First-principles data

| Crystal | Space group | Case | Functional | Remark | Result | lab value |
|---|---|---|---|---|---|---|
| rhombohedral Cu2YBiO6 | No. 146 | - | GGA-PBEsol | - | bulk modulus 132 GPa | - |
| rhombohedral Zr2Mo2C3 | No. 166 | - | PET-OMat-S (machine-learned potential) | - | formation energy -0.55 eV per atom | - |
| tetragonal Zn3PtGa4 | No. 123 | - | r²SCAN | - | formation energy -0.03 eV per atom | - |
| Al4NAs2P | I-4 | - | r²SCAN | - | formation energy -0.76 eV per atom | - |
| MnO | Cmc21 | - | LDA+U | - | volume 12.7 Å³ per atom | MnO (Fm-3m): volume = 10.97 Å³/atom (diffraction) |
| rhombohedral Sn3NO4F3 | No. 146 | - | mBJ | - | calculated smallest direct gap 2.716 eV | - |
| rhombohedral In2Ga3AsBi4 | No. 160 | - | PET-OMat-S+D3(BJ) (machine-learned potential) | - | bulk modulus 40 GPa | - |
| trigonal MoSiC2 | No. 156 | - | MS1 | - | density of states within about 0.2 eV of the Fermi level 0.414 states/eV per atom | - |
| monoclinic SrSe3 | No. 7 | - | PET-OMAD-S (machine-learned potential) | - | volume 27.2 Å³ per atom | - |
| monoclinic V4Ni | No. 12 | (001) plane strained biaxially by -1.5% | PET-OMat-S (machine-learned potential) | without LO-TO splitting | highest zone-center phonon 296 cm⁻¹ | - |
| monoclinic V4C3 | No. 12 | - | DFT-LDA | doubtful: it includes the strain energy of another functional's geometry | formation energy -0.52 eV per atom | - |
| Na2CdSiS3Te | Cm | - | rev-vdW-DF2 | - | electron effective mass 0.22 electron masses | - |
| orthorhombic WAlS4 | No. 65 | - | HSE | - | volume 18.9 Å³ per atom | - |
| α-cristobalite GeO2 | P41212 | -0.5% biaxial strain in the (100) plane | MACE-MPA-0 (machine-learned potential) | - | volume 16.0 Å³ per atom | unstrained GeO2 (P42/mnm): volume = 9.26 Å³/atom (diffraction) |
| TiPt2 | I4/mmm | - | LDA (VWN) | - | calculated band gap 0.00 eV | - |
| Cu3S2 | R32 | on the lattice of Pd3S2 | HSE | doubtful: the average over energy may be far from the value at the Fermi level itself, and can even change the other way | density of states within about 0.2 eV of the Fermi level 0.816 states/eV per atom | - |
| RbNaAsH | P3m1 | - | GGA-PBEsol | - | formation energy -0.33 eV per atom | - |
| cubic BaCd4La | No. 216 | - | GGA-PBEsol | - | volume 26.6 Å³ per atom | - |
| RuPtZnAl | F-43m | - | r²SCAN | - | phonon-limited resistivity at 300 K 3.5 μΩ cm | - |
| monoclinic MgAlSiN3 | No. 4 | - | GGA-PBEsol | - | static dielectric constant 9.0 | - |
| tetragonal CrPt2Pd | No. 123 | - | GGA-PBEsol | - | magnetic moment 0.64 μB per atom | - |
| tetragonal LaAgAl6 | No. 123 | - | r²SCAN | - | volume 20.3 Å³ per atom | - |
| stannite-type CuMn2InSe4 | I-42m | -2.25% biaxial strain in the (001) plane, other dimensions held | HSE | - | calculated smallest direct gap 2.017 eV; largest spin moment on one atom 4.462 μB; energy relative to the unstrained cell 9.269 meV/atom; mean in-plane stress, positive in tension -2.753 GPa | - |
| tetragonal Sr2IrAuC | No. 123 | - | MACE-MPA-0 (machine-learned potential) | - | formation energy -0.42 eV per atom | - |
| TiAuZn2 | Fm-3m | - | MACE-MPA-0 (machine-learned potential) | without LO-TO splitting | highest zone-center phonon 198 cm⁻¹ | - |
| monoclinic Ag2B2SeTe3 | No. 5 | - | r²SCAN | - | density 6.342 g/cm³; mean distance to the nearest neighbour 2.320 Å; lattice constant a 11.39 Å; lattice constant b 6.152 Å; lattice constant c 5.955 Å; β of the conventional cell 118.7 ° | - |
| orthorhombic Ta2ZnAl | No. 38 | - | HSE | without LO-TO splitting | highest zone-center phonon 376 cm⁻¹ | - |
| rhombohedral carbon dioxide (CO2) | No. 167 | at 1 GPa | HISS | - | calculated band gap 9.61 eV | - |
| cubic CoSbTe | No. 198 | - | r²SCAN | - | volume 20.3 Å³ per atom | - |
| tetragonal Rb2ZnGeTe4 | No. 121 | - | optB86b-vdW | - | volume 33.5 Å³ per atom | - |
| orthorhombic CaLaPdCu | No. 38 | - | HSE | - | density of states within about 0.2 eV of the Fermi level 0.557 states/eV per atom; mean Fermi velocity 4.362 10⁵ m/s | - |
| tetragonal B2PN | No. 122 | - | r²SCAN | - | elastic constant C13 115.0 GPa; elastic constant C33 483.8 GPa; elastic constant C44 265.3 GPa; Poisson's ratio (Hill average) 0.133; Vickers hardness (empirical estimate) 35.71 GPa; longitudinal speed of sound in a polycrystal 13.18 km/s | - |